1. Sn2HfS5Se [P3m1]: r2SCAN+D3(BJ) cell volume per atom 23.3 Å³ per atom
2. Co2TaB4 [Immm]: PET-OMat-S (machine-learned potential) cell volume per atom 8.5 Å³ per atom
3. barium zirconium oxide [I4/mcm]: rigid-ion Morse (force field) (remark: doubtful) cell volume per atom 14.8 Å³ per atom; vs lab value: BaZrO3 (Pm-3m): volume = 14.73 Å³/atom (diffraction)
4. TiTaAlN [P-6m2]: DFT-PBEsol cell volume per atom 13.3 Å³ per atom
5. NaBC [P63/mmc], -3% biaxial strain in the (0001) plane: DFT-PBEsol cell volume per atom 8.9 Å³ per atom
6. carborundum [P3m1], +3% biaxial strain in the (11-20) plane: WC cell volume per atom 11.1 Å³ per atom; vs lab value: unstrained SiC (R3m): volume = 10.36 Å³/atom (diffraction)
7. rhombohedral BiFeO3 [R3c], -3% biaxial strain in the (0001) plane: PBEsol0 cell volume per atom 11.7 Å³ per atom; vs lab value: unstrained BiFeO3 (R3c): volume = 12.47 Å³/atom (295 K, diffraction)
8. BiSrBaBr [R-3m]: r2SCAN+D4 cell volume per atom 42.0 Å³ per atom
9. ZnNbHf2 [P4/mmm]: DFT-r2SCAN cell volume per atom 18.9 Å³ per atom
10. AgPdSc [Cmcm]: DFT-HSE06 cell volume per atom 17.7 Å³ per atom
11. In4CuPt [I422]: DFT-PBEsol cell volume per atom 19.5 Å³ per atom
12. TaVSi [P4/nmm]: SCAN cell volume per atom 15.2 Å³ per atom
13. Na2Te [P4/nmm]: WC cell volume per atom 29.5 Å³ per atom; vs lab value: Na2Te (Fm-3m): volume = 32.60 Å³/atom (diffraction)
14. HfWS4 [P-6m2]: r2SCAN+D3(BJ) cell volume per atom 19.9 Å³ per atom
15. ScPd5Sb [P4/mmm]: r2SCAN+D3(BJ) cell volume per atom 16.8 Å³ per atom
16. ditantalum silicide [I4/mcm]: r2SCAN+rVV10 cell volume per atom 16.0 Å³ per atom
17. germanium disulphide [P42/mnm]: SOGGA11 cell volume per atom 20.6 Å³ per atom; vs lab value: GeS2 (I-42d): volume = 22.88 Å³/atom (diffraction)
18. SrGaAlTe2S2 [Pnc2]: DFT-r2SCAN cell volume per atom 29.1 Å³ per atom
19. BaSrPdAg [Amm2], -2% biaxial strain in the (001) plane: DFT-HSE06 cell volume per atom 31.5 Å³ per atom
20. Ga2AsP [Cmmm]: DFT-HSE06 cell volume per atom 22.8 Å³ per atom
21. In5PAs2Sb2 [Imm2]: PET-OMat-S (machine-learned potential) cell volume per atom 31.6 Å³ per atom
22. Zn4MgSeTe4 [Imm2], +2.4% uniaxial strain along [001]: DFT-PBEsol cell volume per atom 27.9 Å³ per atom
23. RbAgZnS2 [C2/c]: DFT-r2SCAN cell volume per atom 24.0 Å³ per atom
24. K3Rb3TeS2Se3 [R3], -1.5% uniaxial strain along [1-100]: DFT-r2SCAN cell volume per atom 37.0 Å³ per atom
25. AlGa3N4 [I-42m]: CHGNet 0.3.0 (machine-learned potential) cell volume per atom 11.4 Å³ per atom
26. CaAuGaAl2 [I4mm]: WC cell volume per atom 19.7 Å³ per atom
27. MgPt3 [Cmmm]: HSEsol+SOC cell volume per atom 14.8 Å³ per atom; vs lab value: MgPt3 (P4/mmm): volume = 14.00 Å³/atom (diffraction)
28. BiGaBa [P3m1]: PET-OMAD-S (machine-learned potential) cell volume per atom 32.7 Å³ per atom
29. Sc3ZnAlIn [I4/mmm]: DFT-PBEsol cell volume per atom 19.5 Å³ per atom
30. Sn2Ge3S2Se3 [R3m]: r2SCAN+rVV10 cell volume per atom 23.6 Å³ per atom
31. LaAuAs [P3m1]: DFT-r2SCAN cell volume per atom 24.0 Å³ per atom
32. Li3CsCl4 [Cmmm]: DFT-PBEsol cell volume per atom 22.8 Å³ per atom